Hf2N2O (I4/mmm, #139) by PBEsol => volume per atom 17.0 Å³ per atom
L21 Cu2InLu, at 10 GPa by PBEsol => lowest optical phonon frequency at Γ (imaginary shown as negative) 152.1 cm^-1
AlAsGaSb (R3m, #160) by PET-OMat-S (machine-learned potential) (remark: without LO-TO splitting) => top zone-centre optical mode 346 cm^-1
MgCdSn2O4 (Pm), at 12 GPa by HSE06@PBE => calculated band gap 0.87 eV
Cd3MgO4 (P-43m, #215) by PBEsol (remark: doubtful) => hole effective mass (harmonic mean over directions) 2.401 m_e
Sn5Si7 (P3m1) by r²SCAN (remark: doubtful: the gap is so narrow that the bands may be crossed or inverted) => calculated lowest direct bandgap 0.612 eV
Sc3In2N5 (I4/mmm), +2% biaxial strain in the (001) plane by PBEsol => calculated band gap 0.44 eV
WAs2 (C2/m), -2.4% biaxial strain in the (010) plane by PET-OMat-S (machine-learned potential) => volume per atom 17.0 Å³ per atom
In2GaPAs2 (Cm) by LDA => bulk modulus K 66 GPa
Ag5FeGe2O8 (C2, #5) by r²SCAN => magnetization M 0.31 Bohr magnetons per atom
molybdenum(IV) telluride (MoTe2), freestanding sheet, +1.2% biaxial strain in its plane by r²SCAN => electron affinity 4.11 eV
Cd3SnS4 (Pm-3m) by PBEsol => bulk modulus K 79 GPa
MoReTe4, freestanding sheet, +0.8% uniaxial strain along a shortest lattice vector by PBEsol => resulting in-plane strain in the transverse direction -0.321 %
manganese metatitanate-II by PBEsol (remark: not the ground state) => volume per atom 10.5 Å³ per atom [measured: MnTiO3 (R-3): volume = 10.89 Å³/atom (diffraction)]
MnFeNi6 (P4/mmm), -1% biaxial strain in the (001) plane by PBE => magnetization M 1.22 Bohr magnetons per atom
Mg2Zn3O5 (I-4m2), +1.5% uniaxial strain along [001] by PBEsol => E_strain 0.469 meV per atom, σ_uniaxial (tensile > 0) 0.848 GPa
nickel sulphide (NiS) (Fm-3m, #225) by PBEsol => electronic density of states near the Fermi level (within about 0.2 eV) 0.658 states/eV per atom, average Fermi velocity 7.036 10⁵ m/s, Hill shear modulus 53.72 GPa, Hill-averaged Young's modulus 144.7 GPa, elastic stiffness constant C11 311.1 GPa, elastic stiffness constant C12 81.27 GPa
Ge2SSe, freestanding sheet, +1.2% biaxial strain in its plane by PBE => ionization potential (IP) 4.84 eV
Hg3S2Se (P3m1, #156) by LDA (remark: doubtful) => volume per atom 25.8 Å³ per atom
iron monoselenide (FeSe), freestanding sheet, +0.5% biaxial strain in its plane by MACE-MPA-0 (machine-learned potential) => E_strain 0.295 meV per atom, mean normal membrane stress (tension positive) 0.288 N/m
MgO2Zn (P3m1, #156), -1.5% uniaxial strain along [11-20] by PBE => calculated lowest direct bandgap 1.362 eV [measured: MgO2Zn (alloy, P63mc): band gap = 4.5 eV (film)]
Na2NbO6Ta (R3, #146), +2% biaxial strain in the (0001) plane by PBEsol (remark: doubtful) => maximum distance from Ta to its first-shell neighbors 2.059 Å
Ba2LaO6Sb (C2/m, #12) by MACE-MPA-0+D3(BJ) (machine-learned potential) => volume per atom 16.3 Å³ per atom
PbSbS2Br (C2/m), +2% uniaxial strain along [100] by PBE => hole effective mass (harmonic mean over directions) 0.980 m_e